When HfVS$_4$ (hafnium vanadium sulfide) (#164) (-2.4% biaxial strain in the (0001) plane) is calculated with rev-vdW-DF2, the out-of-plane strain normal to (0001) is 1.091 %.
When HfMo$_2$N$_3$ (hafnium molybdenum nitride) (#12) (C2/m order with 50% unlike pairs) is calculated with PET-MAD-S 1.6 (machine-learned potential), the energy difference ΔE with respect to the C2/m arrangement having 33% dissimilar-atom pairs is -31.07 meV atom⁻¹.
When Zn$_2$HfSnO$_6$ (zinc hafnium tin oxide) (#146) (-0.8% biaxial strain in the (11-20) plane) is calculated with MACE-MPA-0 (machine-learned potential), the strain-induced change in total energy is 1.128 meV atom⁻¹ and the average in-plane normal stress (+ tensile, − compressive) is -1.906 GPa.
We ran DFT (PBE) on KSrCO$_3$F (#187) (+1% biaxial strain in the (11-20) plane) and found that its minimum optical phonon frequency ω$_{min}$ at the Γ point (imaginary modes negative) is 65.07 cm⁻¹, its mean clamped-ion dielectric constant is 2.295 and its polarization-averaged long-wavelength refractive index is 1.515.
We ran DFT-LDA on In$_2$GaP$_3$ (indium gallium phosphide) (#119) and found that its minimum optical phonon frequency ω$_{min}$ at the Γ point (imaginary modes negative) is 62.92 cm⁻¹.
We ran DFT (r2SCAN) on Mo$_2$NbN$_3$ (molybdenum niobium nitride) (#174) and found that its density of states within about 0.2 eV of the Fermi energy is 0.759 states/eV per atom.
When B$_3$Al$_5$N$_8$ (#6) is calculated with DFT (PBEsol), the minimum optical phonon frequency ω$_{min}$ at the Γ point (imaginary modes negative) is 151.1 cm⁻¹, the mean clamped-ion dielectric constant is 4.879 and the polarization-averaged long-wavelength refractive index is 2.209.
When PdPt2Co3O6 (C2/m) (-1.2% biaxial strain in the (001) plane) is calculated with DFT (PBEsol), the volume per atom is 9.9 Å³/atom.
When thallium chloride (#225) (+2.25% uniaxial strain along [001]) is calculated with GLLB-SC, the theoretical band gap is 4.71 eV. In experiments on unstrained TlCl (cubic, Pm-3m), the band gap is 3.2 eV.
We ran MACE-MPA-0 (machine-learned potential) on ordered Hg$_{0.5}$Zn$_{0.5}$Se (#3) and found that its E$_{form}$ is -0.32 eV atom⁻¹.
When L11 NiCu (R-3m) is calculated with DFT (PBEsol) (remark: doubtful), the density of states within about 0.2 eV of the Fermi energy is 0.853 states/eV per atom, the degree of spin polarisation around E$_F$ is -14.00 % and the largest atomic spin magnetic moment is 0.116 μ_B.
When barium manganese arsenide (#139) (+0.5% biaxial strain in the (001) plane) is calculated with DFT-LDA (remark: doubtful), the density of states within about 0.2 eV of the Fermi energy is 0.353 states/eV per atom.
When the Mo-Pt-Ni compound MoPtNi (#44) is calculated with DFT (r2SCAN), the density of states within about 0.2 eV of the Fermi energy is 0.632 states/eV per atom and the average v$_F$ is 4.481 10⁵ m/s.
We ran DFT (PBE) on rock-salt HfN (Fm-3m) and found that its density of states within about 0.2 eV of the Fermi energy is 0.301 states/eV per atom and its average v$_F$ is 10.88 10⁵ m/s.
When the Co-Pt-Pd-Ni compound Co$_2$Pt$_2$PdNi (#12) (at 6 GPa) is calculated with DFT-LDA, the magnetization M is 0.88 μ_B/atom.
We ran DFT (PBE) on ordered Hf$_{0.5}$Zr$_{0.5}$O$_2$ (#115) (at 2 GPa) and found that its volume per atom is 11.3 Å³/atom.
We ran hybrid DFT (HSE06) on ordered Mg$_{0.5}$Zn$_{0.5}$S$_{0.75}$Se$_{0.25}$ (#156) (+1.6% biaxial strain in the (0001) plane, other dimensions held) and found that its theoretical lowest direct bandgap is 2.991 eV.
We ran DFT (PBEsol) on aluminum niobate (#115) (at 20 GPa) (remark: doubtful) and found that its electron band mass is 0.69 m_0.
When ordered Sn$_{0.125}$Ge$_{0.125}$Si$_{0.75}$ (#6) is calculated with DFT (PBEsol), the volume per atom is 21.9 Å³/atom.
We ran SevenNet-l3i5 (machine-learned potential) on ordered In$_{0.5}$Ga$_{0.5}$N (#115) (+4.5% uniaxial strain along [001]) and found that its strain-induced change in total energy is 9.690 meV atom⁻¹ and its applied uniaxial stress (σ > 0 for tension) is 5.306 GPa.
We ran DFT-LDA on AlN (Fm-3m) (remark: without LO-TO splitting) and found that its ω$_{max}$(Γ) is 482 cm⁻¹. Measurements on AlN (F-43m) find a highest zone-centre phonon of 646 cm⁻¹ (film, infrared spectroscopic ellipsometry).
We ran DFT (PBE) on ScSnSe$_2$I (#119) (+1% uniaxial strain along [001]) (remark: without LO-TO splitting) and found that its ω$_{max}$(Γ) is 240 cm⁻¹.
We ran DFT (r2SCAN) on In4TeSeS2 (Fmm2) and found that its E$_{form}$ is -0.50 eV atom⁻¹.
We ran DFT (PBE) on Y3Ni6Si2 (Im-3m) (+2.4% uniaxial strain along [111]) and found that its strain-induced change in total energy is 4.841 meV atom⁻¹.
We ran r2SCAN+SOC on YSc$_2$AlN$_4$ (yttrium scandium aluminum nitride) (#160) and found that its reciprocal of the direction-averaged inverse hole effective mass is 0.420 m_0.
When Ni2GeSi (Pmc21) (+3% biaxial strain in the (010) plane) is calculated with MACE-MPA-0 (machine-learned potential), the strain-induced change in total energy is 14.04 meV atom⁻¹ and the average in-plane normal stress (+ tensile, − compressive) is 5.534 GPa.
We ran DFT (PBEsol) on a sheet of SnSeTe (+1.2% biaxial strain in its plane) and found that its theoretical band gap is 0.00 eV.
When Co$_3$PtSi$_4$ (cobalt platinum silicide) (#146) is calculated with SevenNet-l3i5 (machine-learned potential), the bulk modulus K is 228 GPa.
We ran DFT (PBE) on a sheet of MgP$_2$SnS$_6$ and found that its conduction band minimum below the vacuum level is 3.89 eV.
We ran Stillinger-Weber (force field) on ordered CdTe$_{0.25}$S$_{0.75}$ (#215) (+2.4% uniaxial strain along [111]) (remark: without LO-TO splitting) and found that its ω$_{max}$(Γ) is 362 cm⁻¹.
When SrInTiO$_4$ (strontium indium titanium oxide) (#107) (at 5 GPa) is calculated with MACE-MPA-0 (machine-learned potential), the volume per atom is 13.5 Å³/atom.
When ordered In$_{0.5}$Ga$_{0.5}$Se$_{0.5}$Te$_{0.5}$ (#46) is calculated with DFT (PBE), the volume per atom is 29.2 Å³/atom.